First-principles data

Q: What does PBEsol+U give for CrRuO3 (space group R3c) (remark: not the ground state)?
A: The volume is 10.1 Å³/atom.

Q: What does PBEsol give for tetragonal LaBiAl2O6 (lanthanum bismuth aluminum oxide) (space group I-42m) (under uniaxial strain of -0.5% in the [001] direction)?
A: The volume is 10.7 Å³/atom.

As measured, unstrained CdS (F-43m) has a volume of 24.81 Å³/atom (diffraction).
Q: What does PBE+D3 give for zinc blende CdS (under uniaxial strain of +2% in the [001] direction)?
A: The volume is 25.7 Å³/atom.

Task: estimate the PET-OMat-S (machine-learned potential) result for tetragonal intermetallic TiWRuPt (space group P4mm).
Answer: volume 15.6 Å³/atom

Task: estimate the LDA result for monoclinic SnGeSi (space group C2/m).
Answer: volume 24.3 Å³/atom

Q: What does MACE-MPA-0 (machine-learned potential) give for monoclinic ordered InP0.6Sb0.4 (space group Cm) (biaxially strained by +3.6% in the (001) plane)?
A: The volume is 30.9 Å³/atom.

Task: estimate the PET-MAD-S 1.6 (machine-learned potential) result for tetragonal LiInTa2N4 (lithium indium tantalum nitride) (space group I-4m2).
Answer: volume 10.6 Å³/atom

Q: What does AM05 give for trigonal ordered W0.5Mo0.5N (space group P3m1) (biaxially strained by -0.75% in the (11-20) plane)?
A: The volume is 11.5 Å³/atom.

Task: estimate the PET-OMat-S (machine-learned potential) result for Ge3Hf3N8 (space group P-6) (at 10 GPa).
Answer: volume 13.7 Å³/atom

Task: estimate the PBE result for trigonal Mg2Cd2S3Se (space group P3m1).
Answer: volume 25.9 Å³/atom

Q: What does rigid-ion Morse (force field) give for BaSrTi2O6 (space group Pm) (+2.25% uniaxial strain along [010]) (remark: doubtful)?
A: The volume is 12.5 Å³/atom.

Task: estimate the PBEsol result for tetragonal Hf2TiO6 (hafnium titanium oxide) (space group I4/mmm) (under an applied pressure of 8 GPa).
Answer: volume 9.9 Å³/atom

Task: estimate the PBE result for RhCo2 (space group P-6m2) (-2% uniaxial strain along [0001]).
Answer: volume 12.1 Å³/atom

Q: What does revTPSS give for monoclinic intermetallic Pt2NiCd (space group C2/m) (biaxially strained by +1% in the (010) plane)?
A: The volume is 14.9 Å³/atom.

Task: estimate the PBE result for orthorhombic Tl2La2Sb2O (space group Imm2).
Answer: volume 29.2 Å³/atom

Task: estimate the PET-OMat-S (machine-learned potential) result for cubic Sr2ZrTiO6 (strontium zirconium titanium oxide) (space group Fm-3m).
Answer: volume 13.3 Å³/atom

Task: estimate the PBEsol result for orthorhombic ordered Hf0.125Ti0.875Si (space group Pmmm) (under uniaxial strain of +0.8% in the [010] direction).
Answer: volume 14.5 Å³/atom

Task: estimate the PBEsol result for PdNiGeSi (space group Pm) (+0.8% uniaxial strain along [100]).
Answer: volume 13.8 Å³/atom

As measured, unstrained NaBeSb (P63/mmc) has a volume of 23.10 Å³/atom (diffraction).
Task: estimate the PBEsol result for hexagonal NaBeSb (sodium beryllium antimonide) (space group P63/mmc) (biaxially strained by -2.4% in the (0001) plane).
Answer: volume 21.9 Å³/atom

As measured, In (I4/mmm) has a volume of 26.02 Å³/atom (diffraction).
Task: estimate the r²SCAN result for rhombohedral In (space group R-3m).
Answer: volume 26.3 Å³/atom

In experiments on VMoO5 (P4/n), the volume is 13.30 Å³/atom (diffraction).
Q: What does PBEsol give for tetragonal VMoO5 (vanadium molybdenum oxide) (space group P4/n) (remark: doubtful)?
A: The volume is 13.6 Å³/atom.

Task: estimate the PBE+D3(BJ) result for trigonal HgAgBrI (space group P3m1) (under an applied pressure of 6 GPa).
Answer: volume 24.8 Å³/atom

Task: estimate the LDA result for MgZnTe2 (space group P1) (Cm order with 58% unlike pairs).
Answer: volume 30.1 Å³/atom

Q: What does PBE give for cubic ordered Sn0.5Si0.5O2 (space group F-43m)?
A: The volume is 22.9 Å³/atom.